Ge3Hf3N8 (P-6, No. 174) by GGA-PBE -> computed bandgap 1.65 eV
barium zirconium lead oxide (Ba3ZrPb2O9) (P4/mmm, No. 123) by GGA-PBEsol -> computed bandgap 0.00 eV
Y2ScTiO6 (I4/m) by HSE06+D3(BJ)-ATM -> computed bandgap 0.00 eV
indium gallium aluminum antimonide (In3GaAl2Sb6) (Cm, No. 8), +1.6% (100) biaxial strain by GGA-PBE (remark: doubtful: so small a gap may close between the k-points) -> computed bandgap 0.04 eV
ordered In0.5Al0.5S0.75Se0.25 (Pm, No. 6), -0.75% (010) biaxial strain by HSE06@PBE -> computed bandgap 2.07 eV
sodium chloride (NaCl), 1 GPa by SCAN -> computed bandgap 6.11 eV [measured: NaCl (Fm-3m) at ambient pressure: band gap = 8.75 eV (at an uncertain temperature)]
ordered Ba0.5Sr0.5HfO3 (P4/mmm, No. 123), +1.6% (110) biaxial strain by LAK -> computed bandgap 4.26 eV
titanium tungsten oxide (TiWO5) (Pm, No. 6), 7.5 GPa by HSE -> computed bandgap 2.34 eV
bcc Li, relaxed from bcc by GGA-PBEsol -> computed bandgap 0.00 eV [measured: band gap = 0 eV (bcc, a metal, no gap)]
cubic perovskite KZnF3 (Pm-3m), -0.8% uniaxial strain along [001] by HSE (remark: doubtful: the step to a band edge, which was taken from another method's bands, may not hold here) -> computed bandgap 5.99 eV
ordered Ti2Ge0.5Si0.5 (P-6m2, No. 187) by GGA-PBE -> computed bandgap 0.00 eV
intermetallic Co2Al5 (P63/mmc, No. 194), +2.4% biaxial strain in (0001), no Poisson relaxation by GGA-PBE -> computed bandgap 0.00 eV
cubic BAs by PBE0 -> computed bandgap 2.60 eV [measured: band gap = 1.8 eV (approximate value)]
rock-salt PbTe (Fm-3m, No. 225) by GW (G₀W₀@PBEsol) -> computed bandgap 0.97 eV [measured: band gap = 0.31 eV (rock salt, 300 K)]
SnSSe (Cm, No. 8), uniaxially strained by +1% along [010] by DFT-LDA -> computed bandgap 0.47 eV [measured: SnSSe (alloy, P-3m1): band gap = 1.59 eV (nanostructure, diffuse reflectance)]
Ga3PAs2 (I-4m2, No. 119), at the lattice parameters of In3PAs2 by SCAN -> computed bandgap 0.00 eV
orthorhombic LaInO3 (Pnma, No. 62), uniaxially strained by +0.75% along [010] by GGA-PBE -> computed bandgap 2.70 eV
BN (P-6m2, No. 187), +1% (0001) biaxial strain by HSE06@PBE -> computed bandgap 5.62 eV [measured: unstrained BN (P-6m2): optical gap = 6.04 eV (deep-UV cryogenic micro-photoluminescence of the exciton)]
VHfZrNbO8 (I-4, No. 82), 4.5 GPa by HSEsol -> computed bandgap 2.45 eV
ordered In0.5Al0.5P (Cm, No. 8) by GGA-PBE -> computed bandgap 1.62 eV [measured: In0.5Al0.5P (zincblende random alloy, F-43m): smallest direct gap = 2.6 eV (film, low-temperature optical absorption)]
Sc2Ge2Se5 (P-3m1, No. 164) by GW (G₀W₀@PBE) -> computed bandgap 1.09 eV
tungsten hafnium oxide (WHfO4) (Cmmm, No. 65) by HSE -> computed bandgap 0.00 eV
iron tantalum oxide (FeTaO4) (P21/c, No. 14) by HSE (remark: not the ground state) -> computed bandgap 2.51 eV
La2GeSiO7 (Cm) by GGA-PBEsol -> computed bandgap 4.28 eV
Pb7S4Se3 (R-3m, No. 166), R-3m-ordered, unlike-pair fraction 29% by r²SCAN -> computed bandgap 0.72 eV
orthorhombic Ba2LaCu3O7, uniaxially strained by -3% along [001] by GGA-PBEsol -> computed bandgap 0.00 eV
GaInN2 (R-3m) by LDA (VWN) -> computed bandgap 0.39 eV [measured: In0.5Ga0.5N (alloy, wurtzite, P63mc): band gap = 1.75 eV (film, 295 K, optical absorption)]
LiNbO3-type LiTaO3 by HSE06@PBE -> computed bandgap 5.75 eV [measured: band gap = 4.8 eV]
α-PbO2-type MgH2, relaxed from the Pbcn phase by vdW-DF -> computed bandgap 4.14 eV
MoGeSi (Cmcm), +1.12% shear strain between [100] and [010] by GGA-PBE -> computed bandgap 0.00 eV
3C-SiC, +3% (001) biaxial strain by B3LYP -> computed bandgap 2.57 eV [measured: unstrained SiC (3C, F-43m): band gap = 2.2 eV (bulk)]
NbCu (R-3m) by GGA-PBEsol -> computed bandgap 0.00 eV